Computed values

Compound; Space group; Case; Theory; Remark; Electron affinity [eV]; lab value
Ga2AlP3; I-4m2; (100) surface, 5.8 Å film; HSE06@PBE; -; 4.88; -
AlB3N2P2; Cm; (010) surface, 7.6 Å film; LDA; -; 4.33; -
In2AlP2Sb (010) surface; Imm2; t_film = 8.5 Å; PBEsol; -; 4.12; -
phenacite-type germanium(IV) nitride (0001) surface; -; t_film = 7.7 Å; r2SCAN; -; 5.03; -
In6Ga2Se3S5; -; atomically thin sheet; HSE06; doubtful; 3.92; -
antifluorite rubidium selenide (110) surface; -; t_film = 17.2 Å; PBE0@PBE; -; 1.32; -
lithium cobalt phosphate (LiCoPO4); I-4; (100) surface plane, t_film = 11.9 Å; PBEsol; -; 5.28; -
AlAs; -; (110) film, about 14 Å thick, with N for the outermost As; HSE06; -; 4.50; -
B2NP (11-20) surface; P3m1; t_film = 4.3 Å; revPBE; -; 5.02; -
ordered In0.5Ga0.5Se; -; atomically thin sheet; PBEsol; doubtful; 4.21; -
ordered In0.5Ga0.5As; -; thin (100)-oriented layer, film thickness ca. 12 Å, Miller–Bravais indices {11-20} in the underlying hexagonal lattice; PBEsol+D3(BJ); -; 4.11; -
ordered Mo0.5W0.5S2; -; atomically thin sheet; revPBE; -; 3.94; -
rhombohedral cadmium metastannate (0001) surface; -; t_film = 20.0 Å; PBE; -; 4.94; -
rocksalt rubidium bromide (110) surface; -; t_film = 12.4 Å; PBE; -; 1.76; -
ordered Sn0.5Ge0.5Se; P21/m; atomically thin sheet, 1-layer-thick film; rev-vdW-DF2; -; 4.12; -
beta-silicon nitride (0001) surface; -; t_film = 4.4 Å; PBE0@PBE; -; 3.77; Si3N4 (amorphous): electron affinity = 2.1 eV
wurtzite cadmium sulphide (11-20) surface; P63mc; t_film = 6.3 Å; PW91; -; 4.03; CdS (P63mc): electron affinity = 4.5 eV (n-type)
Al2CS (11-20) surface; R3m; t_film = 10.4 Å; PBE; -; 3.81; -
gallium(III) phosphide (GaP); -; (110) surface plane, t_film = 9.7 Å; PBE+D3; -; 4.30; electron affinity = 3.74 eV ((110) face, photoemission ionisation energy less the band gap)
Al2Ge2O7 (001) surface; C2/c; t_film = 9.1 Å; r2SCAN+rVV10; -; 4.32; -
Mg2PCl (11-20) surface; P-6m2; t_film = 9.0 Å; PBEsol; -; 3.28; -
zincblende indium bismuthide (110) surface; -; t_film = 9.5 Å; LDA; -; 4.08; -
Ga2AlP2Sb; -; (11-20) film, about 8 Å thick (on the ordered crystal's own axes), with Bi for the outermost Sb; TPSS; -; 3.90; -
ε-molybdenum(VI) oxide; -; atomically thin sheet, 2 ML; PBE; -; 6.79; MoO3 (Pnma): electron affinity = 6.4 eV